With DFT-HSE06, we obtain for As2CdK4 (space group R-3m) a computed band gap of 1.24 eV.
With VASP (PBE+U), we obtain for Ba–O in 400 nm of Ga18In18N36, doped to 1e17 cm⁻³ a level above the valence edge of 0.6068 eV, an open-circuit voltage of 1.14 V and a log10 of the dark current of -17.1 A/cm².
When Pb2Pd3Te2 (Pmmn) is measured, the volume is 23.04 Å³/atom (diffraction). With DFT-r2SCAN, we obtain for Pb2Pd3Te2 (space group Pmmn) a volume of 24.5 Å³/atom.
Calculations on CdNa2O4Si (space group Pc) with DFT-HSE06 yield a computed least direct gap of 4.27 eV.
With DFT-r2SCAN, we obtain for Ir2Si2U (space group I4/mmm) (no spin) a density of 14.05 g/cm³, a cohesive energy of 6.64 eV/atom and a states at Fermi level of 1.061 per eV per atom.
With HSE (33% exact exchange) defect energies in mass action, we obtain for zinc-doped AlSb with a dopant concentration of 10^19.73 cm⁻³, annealed at 450 °C after growth at 900 °C, an anion share of 0.8 and a hydrogen partial pressure of 10^−1 bar a log10 of the holes per cm³ of 19.72, a log10 of the solubility per cm³ of 20.34 and a supersaturation of -0.302 eV.
With DFT (LDA), we obtain for La2Ti2O7 (space group Fd-3m) a formation energy of -3.64 eV/atom.
With PBEsol, with faces that a learned potential relaxed and DFT didn't, we obtain for AlNdO6Te (space group P312) a formation energy of a 5 nm particle, from slabs that a learned potential relaxed and DFT didn't of -2.238 eV per atom.